Computed values

With DFT-r2SCAN, we obtain for Na3Sr2SbO6 (space group No. 70) a formation energy per atom of -2.2 eV atom⁻¹.

With r2SCAN+rVV10, we obtain for LaZn3In (space group Cmme) a formation energy per atom of -0.4 eV atom⁻¹.

Calculations on the (001) surface of Cu2MgSiTe3S (space group Cm) with DFT-r2SCAN yield an E_surf of 0.3 J m⁻².

With DFT-r2SCAN, we obtain for Na3LuF6 (space group No. 146) a formation energy per atom of -3.5 eV atom⁻¹.

Calculations on magnesium tantalate (space group No. 136) with DFT-HSE06 yield a computed min. direct gap of 4.48 eV. Experiment gives it an optical gap of 4.28 eV (at an unstated temperature, from the absorption edge in transmission, on a single crystal).

Calculations on La2SnSb (space group No. 63) with r2SCAN+rVV10 yield a mass density of 6.42 g/cm³, an energy relative to competing phases of 14 meV per atom, a cohesive energy of 4.90 eV atom⁻¹ and a total density of states (TDOS) at E_F of 0.50 per eV per atom.

With DFT-PBEsol, we obtain for CaNiGe2 (space group No. 63) an average volume per atom of 18 Å^3/atom.

With DFT-r2SCAN, we obtain for MnIn24Si23O72 (space group No. 149) an average volume per atom of 13 Å^3/atom.

With r2SCAN+rVV10, we obtain for the (411) surface of Gd3Pd4Si4 (space group Immm) a WF of 3.8 eV.

Calculations on BiSc11W12O48 (space group No. 10) with r2SCAN+U yield a shear modulus G of 98 GPa and a Young's modulus of 254 GPa.

With the study of adsorption in HSE06+D4 (starting from r2SCAN's structures), we obtain for the (10-10) surface of Ti2InN (space group P63/mmc) a HSE06+D4 adsorption energy of hydrogen of -0.67 eV, an E_ads of OH (HSE06+D4) of -1.50 eV and a HSE06-D4 adsorption energy of H relative to that of OH of 0.84 eV.

Calculations on the (101) surface of D022 NbGa3 with DFT-r2SCAN yield a WF of 4.4 eV.